{"formula": "GeSi3O8", "sg": "C2, No. 5", "case": "under 16 GPa", "xc": "DFT (PBEsol)", "lowest optical phonon at the zone centre (negative if imaginary) [cm⁻¹]": 85.62}
{"formula": "TiO2", "sg": "P42/nmc", "xc": "PET-OMat-S (machine-learned potential)", "remark": "without LO-TO splitting", "highest zone-center phonon frequency [cm-1]": 628, "expt.": "TiO2 (rutile, P42/mnm): highest zone-centre phonon = 826 cm⁻¹ (B2g, highest Raman-active mode)"}
{"formula": "InAlSb2", "sg": "P3m1, No. 156", "xc": "PET-MAD-S 1.6+D3(BJ) (machine-learned potential)", "volume [Å³/atom]": 31.6}
{"formula": "PbSnS2", "case": "sheet, both in-plane lattice constants changed by -0.75%", "xc": "PET-MAD-S 1.6 (machine-learned potential)", "energy relative to the unstrained cell [meV/atom]": 0.780, "mean in-plane stress, positive in tension [N/m]": -0.381}
{"formula": "h-tungstia", "sg": "P6/mmm, No. 191", "xc": "HSE06@PBE", "calculated band gap [eV]": 2.20, "expt.": "WO3 (P6/mmm): band gap = 2.81 eV (nanostructure, UV-vis diffuse reflectance)"}
{"formula": "K2SnBr3I3", "sg": "Fmm2, No. 42", "xc": "DFT (PBE)", "formation energy [eV/atom]": -1.12}
{"formula": "MgGaAlSe4", "sg": "I-4", "case": "at 4 GPa", "xc": "r2SCAN meta-GGA", "hole mass (harmonic mean over directions) [m_e]": 1.047}
{"formula": "CuGaCl4", "sg": "P2/m, No. 10", "xc": "PBE0+D4", "calculated band gap [eV]": 3.03}
{"formula": "LaLuAl2O6", "sg": "R3, No. 146", "case": "-0.5% isotropic strain within the (0001) plane", "xc": "optB88-vdW", "calculated band gap [eV]": 5.26}
{"formula": "InAlSe3", "sg": "Cm, No. 8", "xc": "r2SCAN meta-GGA", "mean electron effective mass [m_e]": 0.14}
{"formula": "HfTeS2", "case": "sheet", "xc": "DFT-LDA", "work function [eV]": 4.68}
{"formula": "Sr2LaRuO6", "sg": "R-3, No. 148", "case": "+3% isotropic strain within the (11-20) plane", "xc": "LAK", "largest spin moment on one atom [μB]": 2.135}
{"formula": "Sc6NiTe2", "sg": "P-62m, No. 189", "xc": "DFT (PBE)", "remark": "doubtful: it includes the strain energy of another functional's geometry", "formation energy [eV/atom]": -0.69}
{"formula": "β-trisilicon tetranitride", "sg": "P63/m, No. 176", "case": "uniaxial [0001] strain of +2.25%", "xc": "non-SCC DFTB (tight binding)", "energy relative to the unstrained cell [meV/atom]": 8.476, "uniaxial stress, positive in tension [GPa]": 11.41}
{"formula": "WNbCN", "sg": "I-4m2, No. 119", "xc": "DFT (PBEsol)", "volume [Å³/atom]": 10.4}
{"formula": "SnGeTe2", "sg": "Pm, No. 6", "xc": "r2SCAN meta-GGA", "calculated band gap [eV]": 0.00}
{"formula": "PbSi3C2Ge2", "sg": "Pm, No. 6", "xc": "SevenNet-l3i5 (machine-learned potential)", "remark": "doubtful: it relaxed to a cell whose proportions differ from the given one's by over 8%", "lowest optical phonon at the zone centre (negative if imaginary) [cm⁻¹]": 62.36}
{"formula": "V3W4N7", "sg": "P3m1", "case": "+0.8% uniaxial strain along [0001]", "xc": "r2SCAN meta-GGA", "lattice constant a [Å]": 2.809, "lattice constant c [Å]": 19.56, "density [g/cm³]": 12.25, "mean distance to the nearest neighbour [Å]": 2.125, "shortest distance from V to its first shell of neighbours [Å]": 2.077, "longest distance from V to its first shell of neighbours [Å]": 2.123}
{"formula": "Co3NiSi8", "sg": "Pm-3m", "case": "+2% uniaxial strain along [110]", "xc": "r2SCAN meta-GGA", "density of states within about 0.4 eV of the Fermi level [states/eV per atom]": 0.277, "energy relative to the unstrained cell [meV/atom]": 2.838, "uniaxial stress, positive in tension [GPa]": 4.134}
{"formula": "In3PAs2", "sg": "Imm2, No. 44", "xc": "r2SCAN meta-GGA", "formation energy [eV/atom]": -0.38}
{"formula": "Cu2SSe", "sg": "P3m1, No. 156", "case": "-1% isotropic strain within the (0001) plane", "xc": "DFT (PBEsol)", "volume [Å³/atom]": 17.6}
{"formula": "ScInGa2O6", "sg": "R3, No. 146", "case": "-1.5% isotropic strain within the (0001) plane", "xc": "r2SCAN meta-GGA", "strain normal to the (0001) plane [%]": 1.333}
{"formula": "Pb2SiN4", "sg": "Cc, No. 9", "xc": "DFT (PBE)", "volume [Å³/atom]": 14.0}
{"formula": "Al4PAs3", "sg": "Pm", "xc": "DFT (PBEsol)", "remark": "doubtful", "mean electron effective mass [m_e]": 0.29}